{"compound": "Ga5AlP6", "space_group": "P3m1", "method": "AM05", "cell volume per atom [A^3/atom]": 20.5}
{"compound": "Pb3SnO4", "space_group": "Pm", "system": "+1% (001) biaxial strain", "method": "rev-vdW-DF2", "cell volume per atom [A^3/atom]": 19.5}
{"compound": "ZrHfO4", "space_group": "I-4m2", "method": "r²SCAN+rVV10", "cell volume per atom [A^3/atom]": 14.0}
{"compound": "Lu3Pt2PdBi3", "space_group": "Imm2", "method": "DFT-PBEsol", "cell volume per atom [A^3/atom]": 23.6}
{"compound": "NaPb5", "space_group": "P-421m", "method": "DFT-PBEsol", "cell volume per atom [A^3/atom]": 32.4}
{"compound": "ordered Mg0.5Zn0.5O", "space_group": "I41/amd", "method": "rigid-ion Morse (force field)", "cell volume per atom [A^3/atom]": 9.3}
{"compound": "AlTaO4", "space_group": "Pbcn", "system": "-3% (100) biaxial strain", "experimental value": "unstrained AlTaO4 (Pbcn): volume = 10.06 Å³/atom (diffraction)", "method": "DFT-PBE", "cell volume per atom [A^3/atom]": 10.0}
{"compound": "K3TaO8", "space_group": "I-42m", "method": "PET-OMat-S (machine-learned potential)", "cell volume per atom [A^3/atom]": 16.0}
{"compound": "CuSnO2", "space_group": "P4mm", "method": "DFT (LDA)", "remark": "doubtful: it relaxed to a cell whose proportions differ from the given one's by over 8%", "cell volume per atom [A^3/atom]": 13.6}
{"compound": "AlP", "space_group": "Pa-3", "method": "DFT-PBE", "cell volume per atom [A^3/atom]": 19.1}
{"compound": "ordered GaSb0.25As0.75", "space_group": "P-43m", "system": "uniaxial [110] strain of +1.5%", "method": "GFN1-xTB (tight binding)", "cell volume per atom [A^3/atom]": 25.5}
{"compound": "MgZn3O4", "space_group": "Cc", "method": "DFT-r2SCAN", "cell volume per atom [A^3/atom]": 11.9}
{"compound": "MnCoFe6", "space_group": "Pmm2", "method": "DFT-PBE", "cell volume per atom [A^3/atom]": 10.2}
{"compound": "ordered Ge0.5Si0.5O2", "space_group": "P21/c", "system": "uniaxial [100] strain of -1%", "method": "PET-OMAD-S (machine-learned potential)", "cell volume per atom [A^3/atom]": 8.6}
{"compound": "SrBaNb2O6", "space_group": "P4/mmm", "method": "MACE-MPA-0 (machine-learned potential)", "cell volume per atom [A^3/atom]": 13.9}
{"compound": "CsCl-type TiCu", "system": "optimized from the CsCl prototype", "experimental value": "TiCu (P4/mmm): volume = 14.08 Å³/atom (diffraction)", "method": "DFT-PBE", "cell volume per atom [A^3/atom]": 14.7}
{"compound": "AlBP2", "space_group": "P3m1", "method": "DFT-PBE", "cell volume per atom [A^3/atom]": 16.2}
{"compound": "2H-GaP", "experimental value": "GaP (F-43m): volume = 20.24 Å³/atom (diffraction)", "method": "GFN1-xTB (tight binding)", "cell volume per atom [A^3/atom]": 22.5}
{"compound": "BaPbSn2O6", "space_group": "P4/mmm", "method": "WC", "cell volume per atom [A^3/atom]": 14.1}
{"compound": "BaPbTi2O6", "space_group": "Amm2", "method": "DFT-PBE", "cell volume per atom [A^3/atom]": 13.3}
{"compound": "hcp Hf", "space_group": "P63/mmc", "experimental value": "volume = 22.38 Å³/atom (diffraction)", "method": "MACE-MPA-0 (machine-learned potential)", "cell volume per atom [A^3/atom]": 22.4}
{"compound": "BiTeCl", "space_group": "P63mc", "method": "r²SCAN+rVV10", "cell volume per atom [A^3/atom]": 33.1}
{"compound": "omega-Ta", "space_group": "P6/mmm", "experimental value": "Ta (P-421m): volume = 18.34 Å³/atom (diffraction)", "method": "DFT-PBEsol", "cell volume per atom [A^3/atom]": 18.1}
{"compound": "NiSb3", "space_group": "Im-3", "system": "-0.5% biaxial strain in the (110) plane", "method": "DFT-PBE", "cell volume per atom [A^3/atom]": 24.6}
{"compound": "B2 RhAl", "space_group": "Pm-3m", "system": "at 3 GPa", "method": "DFT-PBEsol", "cell volume per atom [A^3/atom]": 13.1}
{"compound": "Co2Ag", "space_group": "P-3m1", "method": "DFT-PBE", "cell volume per atom [A^3/atom]": 13.3}
{"compound": "ordered Hf0.25Ti0.75Si", "space_group": "Pmmm", "method": "DFT-PBEsol", "cell volume per atom [A^3/atom]": 14.9}
{"compound": "face-centered cubic Pt", "experimental value": "volume = 15.09 Å³/atom (diffraction)", "method": "GFN1-xTB (tight binding)", "cell volume per atom [A^3/atom]": 17.3}
{"compound": "ZrRh3B2", "space_group": "P6/mmm", "method": "DFT-PBE", "cell volume per atom [A^3/atom]": 12.8}
{"compound": "ordered ZnS0.75Se0.25", "space_group": "P3m1", "system": "+2% (0001) biaxial strain", "method": "DFT-PBE", "cell volume per atom [A^3/atom]": 21.6}
{"compound": "B2 PdAl", "space_group": "Pm-3m", "system": "-0.5% (110) biaxial strain", "method": "DFT-PBE", "cell volume per atom [A^3/atom]": 14.5}
{"compound": "Mg2SnSiN4", "space_group": "I-4", "method": "DFT-PBE", "cell volume per atom [A^3/atom]": 12.5}